DFT results

Q: What does rev-vdW-DF2 give for CoTe2 (space group No. 164)?
A: The mean atomic volume is 22 Å3/atom.
In experiments on CoTe2 (Pnnm), the volume is 21.60 Å³/atom (diffraction).